DFT results

r2SCAN meta-GGA run on LiSiBO4 [#82] finished: V/N = 9 Å^3/atom; vs experiment: volume 9.29 Å³/atom (diffraction)
PBE+U run on Cs3CoFeO5 [#6] finished: V/N = 23 Å^3/atom
r2SCAN+rVV10 run on RbRu2O4F3 [#8] finished: V/N = 14 Å^3/atom
r2SCAN+U run on ZnFe2TcO6 [R3] finished: V/N = 10 Å^3/atom
GGA-PBE run on NdZn3P3 [P63/mmc] finished: V/N = 20 Å^3/atom
r2SCAN meta-GGA run on D022 TaAl3 [I4/mmm] finished: V/N = 16 Å^3/atom; vs experiment: volume 15.75 Å³/atom (293 K, diffraction)
r2SCAN meta-GGA run on YGa3 [#194] finished: V/N = 19 Å^3/atom
r2SCAN+D3 run on V2N [Pmmn] finished: V/N = 10 Å^3/atom
r2SCAN meta-GGA run on MoB2O6 [#31] finished: V/N = 12 Å^3/atom
r2SCAN meta-GGA run on TlInS2 [#166] finished: V/N = 24 Å^3/atom; vs experiment: TlInS2 (P63/mmc): volume 23.43 Å³/atom (diffraction)
HSE06+D3 run on NaBiO2 [Cc] finished: V/N = 15 Å^3/atom; vs experiment: NaBiO2 (C2/c): volume 15.60 Å³/atom (diffraction)
r2SCAN meta-GGA run on Th3NiPt2Al3 [#189] finished: V/N = 21 Å^3/atom
r2SCAN meta-GGA run on BaCdBi2 [I4/mmm] finished: V/N = 34 Å^3/atom
r2SCAN meta-GGA run on Ag3In(PO4)2 [#12] finished: V/N = 13 Å^3/atom
r2SCAN meta-GGA run on Sc3AlO6 [#148] finished: V/N = 11 Å^3/atom
r2SCAN+rVV10 run on tetragonal GeAs finished: V/N = 20 Å^3/atom